{"formula": "beta-NaFeO2-type magnesium silicon nitride", "xc": "HSE06", "calculated least direct gap [eV]": 5.98, "observed": "MgSiN2 (Pna21): smallest direct gap = 6.35 eV (film, optical transmittance)"}
{"formula": "Cu2SnO5", "sg": "Cmcm, No. 63", "xc": "r2SCAN+rVV10", "calculated least direct gap [eV]": 0.82}
{"formula": "Ge3MoO8", "sg": "C2/m", "xc": "HSE06", "calculated least direct gap [eV]": 2.08}
{"formula": "LiGaAl2As2Se2", "sg": "Pmc21, No. 26", "xc": "HSE06", "calculated least direct gap [eV]": 2.28}
{"formula": "CuCoO(AsO4)", "sg": "P-1, No. 2", "xc": "r2SCAN+U+rVV10", "calculated least direct gap [eV]": 1.01}
{"formula": "Zn2SeS", "sg": "Pna21, No. 33", "xc": "HSE06", "calculated least direct gap [eV]": 2.83, "density [g/cm³]": 4.66, "energy above competing phases [meV/atom]": 8}
{"formula": "wurtzite zinc telluride", "xc": "HSE06", "calculated least direct gap [eV]": 2.35, "calculated band gap with spin-orbit coupling [eV]": 2.03, "observed": "ZnTe (P63mc): band gap = 2.3 eV (nanostructure, micro-photoluminescence of single nanowires at room temperature)"}
{"formula": "Cu3VO6", "sg": "P-1", "xc": "r2SCAN+rVV10", "calculated least direct gap [eV]": 0.76}
{"formula": "HPC-bismuth sesquioxide", "xc": "HSE06", "calculated least direct gap [eV]": 2.70, "observed": "Bi2O3 (β, tetragonal, P-421c): band gap = 2.58 eV"}
{"formula": "tricalcium dinitride", "sg": "I4/m, No. 87", "xc": "r²SCAN", "calculated least direct gap [eV]": 0.54, "observed": "Ca3N2 (α, anti-bixbyite, Ia-3): band gap = 1.55 eV"}
{"formula": "MgZrN2", "sg": "R-3m, No. 166", "xc": "HSE06", "calculated least direct gap [eV]": 3.18}
{"formula": "TlFeTe2", "sg": "I-4m2, No. 119", "xc": "HSE06", "calculated least direct gap [eV]": 0.95, "calculated band gap with spin-orbit coupling [eV]": 0.59, "observed": "TlFeTe2 (phase not stated): band gap = 0.42 eV (electrical conductivity vs temperature)"}
{"formula": "GeIrO4", "sg": "P2/c, No. 13", "xc": "r²SCAN", "calculated least direct gap [eV]": 0.33}
{"formula": "Al3V2O8", "sg": "P21, No. 4", "xc": "HSE06", "calculated least direct gap [eV]": 2.15, "density [g/cm³]": 4.35, "energy above competing phases [meV/atom]": 30}
{"formula": "Sb2Si3S6", "sg": "I-43m, No. 217", "xc": "r2SCAN+rVV10", "calculated least direct gap [eV]": 1.71}
{"formula": "Fr2Te", "sg": "Fm-3m, No. 225", "xc": "HSE06", "calculated least direct gap [eV]": 2.66}
{"formula": "ditellurium bromide", "sg": "C2/m, No. 12", "xc": "HSE06", "calculated least direct gap [eV]": 1.32}
{"formula": "CoGaNbO6", "sg": "P42nm, No. 102", "xc": "r2SCAN+U", "calculated least direct gap [eV]": 0.76}
{"formula": "dicesium selenide", "sg": "P42/mnm, No. 136", "xc": "HSE06", "calculated least direct gap [eV]": 1.91}
{"formula": "Sn2MoO4", "sg": "Pbam, No. 55", "xc": "r2SCAN+rVV10", "calculated least direct gap [eV]": 0.32}
{"formula": "SrZnS2", "sg": "P63mc, No. 186", "xc": "r²SCAN", "calculated least direct gap [eV]": 1.91}
{"formula": "TlSnF3", "sg": "Cc, No. 9", "xc": "HSE06", "calculated least direct gap [eV]": 3.87}
{"formula": "NaBaHgSb", "sg": "P4/nmm", "xc": "HSE06", "calculated least direct gap [eV]": 1.27, "calculated band gap with spin-orbit coupling [eV]": 1.12}
{"formula": "LiAgFeNbO5", "sg": "Cmc21, No. 36", "xc": "HSE06", "calculated least direct gap [eV]": 2.86}
{"formula": "Sr2Ca2Cu2Fe2O9", "sg": "P4/mmm, No. 123", "xc": "r2SCAN+U", "calculated least direct gap [eV]": 1.02}
{"formula": "NaLiS", "sg": "P4/nmm, No. 129", "xc": "r2SCANh", "calculated least direct gap [eV]": 4.47, "density [g/cm³]": 1.98, "energy above competing phases [meV/atom]": -11}
{"formula": "Sr2Fe3O6Te", "sg": "I4/mmm, No. 139", "xc": "HSE06", "calculated least direct gap [eV]": 2.54, "calculated band gap with spin-orbit coupling [eV]": 2.17, "density [g/cm³]": 3.93}
{"formula": "PbMg2O4", "sg": "P4122, No. 91", "xc": "HSEsol", "calculated least direct gap [eV]": 3.09, "density [g/cm³]": 6.37}
{"formula": "Sc4BN5", "sg": "R-3m, No. 166", "xc": "r²SCAN", "calculated least direct gap [eV]": 1.81}
{"formula": "V3O4", "sg": "I41md", "xc": "r2SCAN+U", "calculated least direct gap [eV]": 0.61}
{"formula": "sodium tetrahydridogallate", "sg": "P21/c, No. 14", "xc": "r2SCANh", "calculated least direct gap [eV]": 3.79, "density [g/cm³]": 2.66, "energy above competing phases [meV/atom]": 156}
{"formula": "Tl9BiTe6", "sg": "I4/m, No. 87", "xc": "HSE06", "calculated least direct gap [eV]": 0.89}